Calculated properties

CsMnO2 [Fd-3m]
functional: r2SCAN+rVV10
E_f: -1.89 eV per atom

C20H8O2 [#14]
functional: r2SCAN+D3(BJ)-ATM
atomic volume: 9.6 Å³/atom

IrLaPdSb2 [#129]
functional: DFT (PBEsol)
atomic volume: 21.8 Å³/atom

AuBr4LiRb [#47]
functional: MACE-MPA-0 (machine-learned potential)
remark: without LO-TO splitting
ω_max(Γ): 189 cm-1

ScSe3Y [#11]
functional: SevenNet-l3i5 (machine-learned potential)
bulk modulus: 35 GPa

UIrAl [P-62m]
functional: hybrid DFT (HSE06)
remark: doubtful: it includes the strain energy of another functional's geometry
E_f: -1.02 eV per atom

As2Cu3O8 [#2], uniaxial strain ∥ [100]: -0.75%
functional: DFT (PBEsol)
remark: not the ground state
atomic volume: 11.8 Å³/atom
experimental value: unstrained As2Cu3O8 (P21/c): volume 11.37 Å³/atom (diffraction)

Ca3CdNb2O9 [P-3m1]
functional: CHGNet 0.3.0 (machine-learned potential)
remark: without LO-TO splitting
ω_max(Γ): 851 cm-1

Zn4P2ClI [R-3m]
functional: PET-MAD-S 1.6 (machine-learned potential)
remark: without LO-TO splitting
ω_max(Γ): 235 cm-1

Al2Fe9Si [#164]
functional: hybrid DFT (HSE06)
E_f: -0.17 eV per atom

NbO2 [#42]
functional: HSE06+D3(BJ)
D(E) averaged from about 0.2 eV below to about 0.2 eV above E_F: 0.318 states/eV per atom
⟨v_F⟩: 3.896 10⁵ m/s

MgO2Sc6Zn [#225], under biaxial strain of +0.8% in the (110) plane
functional: r2SCAN+D3(BJ)
D(E) averaged from about 0.2 eV below to about 0.2 eV above E_F: 0.479 states/eV per atom
elastic strain energy: 1.573 meV atom⁻¹
average in-plane stress (tensile positive): 1.834 GPa